Calculated properties

non-SCC DFTB+LJ (tight binding) predicts that an isolated sheet of moly disulfide (+2.4% biaxial strain in its plane) has a direction-averaged hole mass m<sub>h</sub> (harmonic mean) of 0.590 m_0, a strain energy per atom of 23.59 meV per atom and an avg. in-plane σ<sub>2D</sub> (tension > 0) of 4.901 N/m. PET-OMat-S (machine-learned potential) gives Ba2HfZrO6 (space group Fm-3m) (-0.5% biaxial strain in the (001) plane) a strain energy per atom of 0.791 meV per atom and a mean in-plane stress σ<sub>∥</sub> (positive = tensile) of -1.710 GPa. PBEsol predicts that VLiF<sub>3</sub> (space group R-3, No. 148) (+1% biaxial strain in the (0001) plane) has a calculated direct gap E<sub>g</sub>,dir of 2.038 eV. PBE+D3(BJ) gives antimony sulfide bromide (space group Pnma, No. 62) (+2.4% biaxial strain in the (100) plane) a mean atomic volume of 26.8 A^3/atom. Experiment gives unstrained SbSBr (Pnma) a volume of 26.75 Å³/atom (diffraction). PET-OMAD-S (machine-learned potential) predicts that Cd6Se5Te (space group R3) (+3% uniaxial strain along [0001]) has a mean atomic volume of 29.4 A^3/atom. PBE gives Ni<sub>2</sub>PI (space group Cm, No. 8) a mean atomic volume of 18.3 A^3/atom. PBE gives SnPbSe<sub>2</sub> (space group R-3m, No. 166) an elastic stiffness c44 of 41.94 GPa, a VRH Poisson's ratio of 0.248, an isotropic aggregate V<sub>P</sub> of 3.498 km/s, a transverse wave speed c<sub>T</sub> in a polycrystalline solid of 2.025 km/s and a Debye temperature from elastic constants of 217.9 K. r²SCAN+rVV10 gives ordered Sn<sub>0.5</sub>Ge<sub>0.5</sub>O<sub>2</sub> (space group P-3m1, No. 164) (+1% biaxial strain in the (0001) plane) a calculated direct gap E<sub>g</sub>,dir of 1.737 eV.